First-principles data

## tetragonal RbNaCuBr4 in I-4m2
PBEsol results
enthalpy of formation: -1.0 eV per atom

## tetragonal WSi2 in I4/mmm
PBEsol results
volume per atom: 13 Å³/atom
observed: volume = 13.48 Å³/atom (diffraction)

## tetragonal Hf2ZrNbO8 in P-4m2, +1.5% [110] uniaxial strain, lateral dimensions fixed
r2SCAN results
remark: doubtful: the average over energy may be far from the value at the Fermi level itself, and can even change the other way
mean density of states in a window of roughly ±0.4 eV centred on EF: 0.254 states/eV per atom

## tetragonal Ag2HgGeS4 in I-4
PBEsol results
CBM effective mass: 0.06 m0

## tetragonal TiTa2N3 in I4/mmm
PET-MAD-S 1.6 (machine-learned potential) results
C44: 72.45 GPa
VRH Poisson's ratio: 0.314
longitudinal wave speed cL in a polycrystal: 5.887 km s⁻¹
aggregate shear-wave velocity VS: 3.068 km s⁻¹
Debye temperature (elastic): 468.2 K

## GeSi2N4 in Cc
PBE results
volume per atom: 10 Å³/atom

## orthorhombic TaNbW2C2N2 in Pmm2
PBEsol results
mean density of states in a window of roughly ±0.2 eV centred on EF: 0.142 states/eV per atom

## orthorhombic MgW in Cmmm, (001) in-plane biaxial strain of -0.75%
PBEsol results
lattice constant a: 3.319 Å
lattice constant b: 4.201 Å
length of lattice vector c: 4.715 Å
density: 10.51 g/cm^3
avg. NN distance rNN: 2.677 Å
shortest Mg–neighbor distance in the first coordination shell: 2.677 Å

## zinc-blende InAs in F-43m, +5.4% shear strain between [001] and [110]
revPBE results
strain energy Es: 8.730 meV/atom
shear stress component: 1.724 GPa

## monoclinic NiZnSSe in Cm
PBE results
volume per atom: 20 Å³/atom

## wolfram (W)
PET-OMAD-S (machine-learned potential) results
volume per atom: 16 Å³/atom
observed: volume = 15.85 Å³/atom (298 K, diffraction)

## orthorhombic RuV3O8 in Cmmm, [001] axis strained uniaxially by -0.5%
PBE results
remark: doubtful
mean density of states in a window of roughly ±0.4 eV centred on EF: 0.542 states/eV per atom
spin polarisation in the vicinity of the Fermi level: 48.26 %
maximum atom-resolved spin moment: 0.608 Bohr magnetons
strain energy Es: 0.191 meV/atom
uniaxial stress (+ tensile, − compressive): -1.072 GPa

## trigonal ordered Mg0.5Zn0.5O in P3m1, P = 1.5 GPa
PBEsol results
lattice constant a: 3.257 Å
length of lattice vector c: 5.106 Å
density: 4.308 g/cm^3
avg. NN distance rNN: 1.966 Å
shortest O–neighbor distance in the first coordination shell: 1.957 Å
d_max from O to its first coordination shell: 1.981 Å

## LiAl3 in I4/mmm
r2SCAN results
volume per atom: 16 Å³/atom

## rhombohedral CoAg2Cu in R3m
TPSS results
net spin moment: 0.4 μ_B/atom

## tetragonal CsNaPb2Br6 in P4/mmm
PBEsol results
enthalpy of formation: -1.2 eV per atom